Simulation summary

With r2SCAN+U, we obtain for Li₂Fe(CO₃)(PO₄) (space group P1̄) a V/N of 10.8 Å3/atom.

With r2SCAN+rVV10, we obtain for Ba₃PrInS₆ (space group R3̄c) a V/N of 27.2 Å3/atom.

With r2SCAN+rVV10, we obtain for Cs₅TaS₄Br₂ (space group Amm2) a V/N of 41.2 Å3/atom.

Calculations on Ta₂WGe₆ (space group C222) with DFT-r2SCAN yield a V/N of 15.7 Å3/atom.

With DFT-r2SCAN, we obtain for NiRu2Pt (space group Pmm2) a V/N of 13.3 Å3/atom.

With DFT-r2SCAN, we obtain for Hf2CoCu (space group P21/m) a V/N of 16.2 Å3/atom.

Calculations on LiMn₂F₆ (space group C2) with r2SCAN+U yield a V/N of 12.0 Å3/atom.

With DFT-r2SCAN, we obtain for Li₃UV₂S₆ (space group C2/m) a V/N of 17.6 Å3/atom.

With r2SCAN+rVV10, we obtain for TiTe₃ (titanium tritelluride) (space group P2₁/m) a V/N of 27.2 Å3/atom.

With DFT-r2SCAN, we obtain for PdInSb (space group P4₂/mmc) a V/N of 22.8 Å3/atom.

Calculations on Zr2Fe5AlB2 (space group Pbam) with DFT-r2SCAN yield a V/N of 12.1 Å3/atom.

Calculations on Cs₂Pa₃IrO₁₂ (space group C2/m) with DFT-r2SCAN yield a V/N of 19.4 Å3/atom.

With r2SCAN+rVV10, we obtain for Na₃Li₃CdI₈ (space group R3̄m) a V/N of 31.2 Å3/atom.

Calculations on K₃Li₃MgI₈ (space group R3̄m) with r2SCAN+rVV10 yield a V/N of 35.3 Å3/atom.

With r2SCAN+U, we obtain for FePtInO6 (space group P42nm) a V/N of 11.4 Å3/atom.

Calculations on KCdPuBr₆ (space group P3̄1c) with r2SCAN+rVV10 yield a V/N of 35.1 Å3/atom.

Calculations on NaAgSn2I6 (space group R3) with r2SCAN+rVV10 yield a V/N of 37.6 Å3/atom.

With r2SCAN+rVV10, we obtain for KSnAsS₅ (space group Pbam) a V/N of 26.1 Å3/atom. Experimentally, it has a volume of 26.03 Å³/atom (293 K, diffraction).

Calculations on Sr₃Zn₅ (space group C2/m) with DFT-r2SCAN yield a V/N of 26.6 Å3/atom.

With r2SCAN+rVV10, we obtain for ordered Rb₂CuSb₀.₅P₀.₅ (space group Amm2) a V/N of 31.9 Å3/atom.

Calculations on K₄NaCuO₂Se (space group P4/mmm) with r2SCAN+rVV10 yield a V/N of 25.4 Å3/atom.

With r2SCAN+U, we obtain for Co₂Mn₃Cr(PO₄)₆ (space group P1) a V/N of 11.6 Å3/atom.

With DFT-r2SCAN, we obtain for SnP₂ (space group Cmmm) a V/N of 23.6 Å3/atom.

With DFT-r2SCAN, we obtain for Ag₃TiF₉ (space group Cc) a V/N of 15.3 Å3/atom.